Task: estimate the r2SCAN+D3(BJ) result for Janus SnSSe.
Answer: cell volume per atom 24.6 A^3/atom

Task: estimate the PET-OMat-S+D3(BJ) (machine-learned potential) result for stannite copper cadmium germanium selenide (+0.8% uniaxial strain along [100]).
Answer: cell volume per atom 22.9 A^3/atom

Task: estimate the DFT-PBEsol result for Hf4Sn2Bi3Sb3 in Fmm2.
Answer: cell volume per atom 24.3 A^3/atom

Task: estimate the DFT-HSE06 result for In2BiSbS6 in Pmn21, No. 31 (+1.5% biaxial strain in the (100) plane).
Answer: cell volume per atom 25.5 A^3/atom

Q: What does r2SCAN+SOC give for Na2YScSeS3 in Pm?
A: The cell volume per atom is 22.1 A^3/atom.

Q: What does SevenNet-l3i5 (machine-learned potential) give for SrHfAu2 in P4/mmm, No. 123?
A: The cell volume per atom is 23.2 A^3/atom.

Q: What does PET-OMAD-S (machine-learned potential) give for Li2TlAlSe4 in I-4 (-2% biaxial strain in the (001) plane)?
A: The cell volume per atom is 24.3 A^3/atom.

Task: estimate the DFT (LDA) result for CdAlAsSe in R3m.
Answer: cell volume per atom 24.4 A^3/atom

Task: estimate the DFT-PBEsol result for RhCu2Zn3 in P4/mmm, No. 123.
Answer: cell volume per atom 12.6 A^3/atom

Q: What does r2SCAN+rVV10 give for InGeTe in C2/m?
A: The cell volume per atom is 31.1 A^3/atom.

Task: estimate the HSE12s result for FrRbSe4 in C2/m, No. 12 (remark: doubtful: it relaxed to a cell whose proportions differ from the given one's by over 8%).
Answer: cell volume per atom 35.8 A^3/atom

Q: What does PBE0 give for hexagonal Al4SiC4?
A: The cell volume per atom is 11.1 A^3/atom.
In the lab, Al4SiC4 (P63mc) shows a volume of 11.20 Å³/atom (298 K, diffraction).